Calculated properties

We ran r2SCAN+rVV10 on As2Sb2ThU (I4mm) and found that its largest atomic moment is 2.00 μB and its size of the spin polarisation at Fermi level is 30 %. When Mn2ZnGe (I4/mmm) is calculated with r²SCAN, the largest atomic moment is 3.51 μB, the magnetisation is 0.00 T, the size of the spin polarisation at Fermi level is 0.0 % and the lead of parallel spins over the best other order is -87.4 meV per magnetic atom. When Heusler AlMnPd2 (Fm-3m) is calculated with r²SCAN, the bulk modulus is 155 GPa. When ordered Mg0.75Cd0.25S (Pmmm) is calculated with r2SCAN+rVV10, the calculated band gap is 1.9 eV. We ran r2SCAN+U on SrMn3O4 (R-3m) and found that its density is 5.34 g/cm³ and its energy above competing phases is 82 meV/atom. We ran r2SCAN+U on CrCuO4 (C2/c) and found that its density is 3.43 g/cm³. When GeLiNi (P4/nmm) (without spin polarization) is calculated with GGA-PBE, the density is 4.96 g/cm³, the cohesive energy is 3.71 eV/atom and the states at Fermi level is 0.43 per eV per atom. We ran r2SCAN+U on AlLiNiO3 (P3112) and found that its formation energy is -2.4 eV/atom. We ran r²SCAN on ClI2Li6N (Fm-3m) and found that its density is 3.08 g/cm³, its energy above competing phases is 18 meV/atom and its cohesive energy is 2.96 eV/atom. We ran r²SCAN on ordered K0.2Li0.8Br (P21) and found that its magnetic moment is 0.0 μB/atom. When Cs2In3Br9 (P-3m1) is calculated with r2SCAN+rVV10, the density is 4.75 g/cm³, the energy above competing phases is 31 meV/atom and the cohesive energy is 2.92 eV/atom. When Au3Bi2CsRb2 (R3m) is calculated with r2SCAN+rVV10, the density is 7.84 g/cm³, the energy above competing phases is 29 meV/atom and the cohesive energy is 2.78 eV/atom. When CoFe2 (P4/nmm) is calculated with r²SCAN, the formation energy is -0.2 eV/atom. We ran HSE on LiMo3Se3 (P-3) and found that its calculated least direct gap is 0.30 eV. When FeO6Sr2Ti (P4/mmm) is calculated with r2SCAN+U, the formation energy is -2.8 eV/atom. When Mn2O3 (C2/c) is calculated with r2SCAN+U+rVV10, the largest atomic moment is 3.34 μB and the lead of parallel spins over the best other order is -31.7 meV per magnetic atom. When Mn2O3 (Pbca) is measured, the ordered moment is 3.1 μB (for Mn, 2 K, neutron powder diffraction). When Br2F2Mo (Cmce) is calculated with r2SCAN+rVV10, the magnetic moment is 0.0 μB/atom. We ran r²SCAN on Ca3Li5MnN6 (P31m) and found that its volume is 12 Å³/atom. When TiAs (Fm-3m) is calculated with GGA-PBE, the density is 5.84 g/cm³, the cohesive energy is 4.95 eV/atom and the states at Fermi level is 0.81 per eV per atom. When CoFeSiO4 (Cmc21) is calculated with r2SCAN+U, the largest atomic moment is 3.46 μB, the magnetisation is 0.00 T and the lead of parallel spins over the best other order is -3 meV per magnetic atom. We ran r²SCAN on TlAuS2 (C2/c) and found that its density is 6.81 g/cm³, its energy above competing phases is 63 meV/atom and its cohesive energy is 3.03 eV/atom. We ran r²SCAN on CrNiO6Y2 (P21/c) and found that its formation energy is -2.9 eV/atom. We ran r2SCAN+U on F6MoNa2 (P42/mnm) (remark: the magnetic order is undecided) and found that its magnetic moment is 0.2 μB/atom. When Tl3CrCl5 (Cmcm) is calculated with r2SCAN+U+rVV10, the formation energy is -1.2 eV/atom. We ran r2SCANh on F8La2Sr (P4/mmm) and found that its volume is 18 Å³/atom. We ran r²SCAN on Fe2N3Sr (P21/c) and found that its formation energy is -0.3 eV/atom. We ran r2SCAN+U on LiCoP2O7 (P21) and found that its magnetic moment is 0.0 μB/atom. We ran HSE on ScOF (I41md) and found that its calculated least direct gap is 6.57 eV. We ran r2SCAN+rVV10 on Br4Cs2Mn (Pnma) and found that its volume is 38 Å³/atom. In experiments on it, the volume is 38.27 Å³/atom (diffraction). When AlCaN3Si (P21) is calculated with r²SCAN, the volume is 12 Å³/atom. When Hf3Ni4Tb (Pmm2) is calculated with r²SCAN, the volume is 17 Å³/atom. We ran r2SCAN+rVV10 on WSe2 (P-6m2) and found that its magnetic moment is 0.0 μB/atom.